First-principles data

| compound | space group | system | functional | theoretical band gap [eV] | expt. |
|---|---|---|---|---|---|
| tetragonal ordered Zr₀.₅Ti₀.₅C | P4/mmm, no. 123 | (110) face, slab thickness = 4.5 Å | DFT (LDA) | 0.00 | - |
| MgZnO2 | Pm | - | PBE0 | 4.07 | Mg0.5Zn0.5O (alloy): band gap = 4.5 eV (film, metastable solid solution) |
| orthorhombic HfZrS₃O | Amm2, no. 38 | - | TPSS | 0.00 | - |
| monoclinic ScInSi₂O₇ | C2, no. 5 | - | DFT (PBE) | 3.62 | - |
| L12 FePd₃ | - | (111) face, slab thickness = 4.5 Å | LDA (VWN) | 0.00 | bulk FePd3 (Pm-3m): band gap = 0 eV (a metal, no gap) |
| CuPt-ordered In₀.₅Ga₀.₅P | - | (112̄0) face, slab thickness = 6.0 Å | DFT (PBEsol) | 0.00 | bulk In0.5Ga0.5P (R3m): band gap = 1.8 eV (spontaneously ordered sample, approximate value) |
| orthorhombic TiSiGe | F222, no. 22 | - | DFT (PBE) | 0.00 | - |
| monoclinic Bi₂Sb₂S₃Te₃ | Cm, no. 8 | 2D sheet, number of layers: 1 | HSE06@PBE | 1.10 | - |
| monoclinic BiSbSe₂Te | P2/m, no. 10 | 2D sheet, 2-layer-thick film | rSCAN | 0.75 | bulk BiSbSe2Te (phase not stated): band gap = 0.3 eV (single crystal, approximate, bulk gap of topological insulator) |
| monoclinic ordered WSe₀.₅Te₁.₅ | C2/m, no. 12 | 2D sheet, 2-layer-thick film | DFT (PBEsol) | 1.00 | - |
| trigonal ordered Cd₀.₂₅Zn₀.₇₅O | P3m1, no. 156 | (112̄0) face, slab thickness = 8.2 Å | DFT (PBEsol) | 0.95 | Cd0.25Zn0.75O (alloy, P63mc): band gap = 2.46 eV (film, near-band-edge luminescence) |
| Pb2Si3Ge | P-6m2 | - | DFT (PBEsol) | 0.00 | - |
| rhombohedral GaAlO₃ | R32, no. 155 | - | GW (G₀W₀@PBEsol) | 6.35 | GaAlO3 (alloy, R-3c): band gap = 6.45 eV (film, XPS energy-loss onset) |
| hexagonal potassium antimonide | - | - | WC | 0.42 | band gap = 1.1 eV (hexagonal, n-type photocathode) |
| trigonal ordered Cd₀.₅Zn₀.₅Te | P3m1, no. 156 | (112̄0) face, slab thickness = 9.0 Å | DFT (PBE) | 1.74 | - |
| β-silicon nitride | - | (0001) face, slab thickness = 5.9 Å | HSE06@PBE | 3.63 | bulk Si3N4 (amorphous): band gap = 5.0 eV (stoichiometric) |
| orthorhombic In₅AlP₆ | Pmm2, no. 25 | - | r²SCAN+D3(BJ) | 1.34 | - |
| BaSrAl4Ga4 | C2/m | - | DFT (r2SCAN) | 0.00 | - |
| rhombohedral Ba₂HF₃ | R3m, no. 160 | (112̄0) face, slab thickness = 6.6 Å | PBE0@PBE | 4.62 | - |
| orthorhombic NiCuO₄ | Imma, no. 74 | (110) face, slab thickness = 6.0 Å | DFT (PBE) | 0.00 | - |
| rhombohedral PbSnS₂ | R3̄m, no. 166 | - | hybrid DFT (HSE06) | 0.38 | PbSnS2 (Pnma): optical gap = 1.05 eV |
| beta-gallium(III) selenide | - | - | HSE06@PBE | 1.80 | band gap = 2.04 eV (β, 77 K, indirect, electroabsorption) |
| orthorhombic ordered W₀.₅Mo₀.₅Se₂ | Pmma, no. 51 | 2D sheet, number of layers: 1 | HSE06@PBE | 2.05 | W0.5Mo0.5Se2 (monolayer, P63/mmc): optical gap = 1.57 eV (monolayer, 300 K, photoluminescence) |
| monoclinic MgBe₃O₄ | Cm, no. 8 | (010) face, slab thickness = 5.7 Å | HSE06@PBE | 5.74 | - |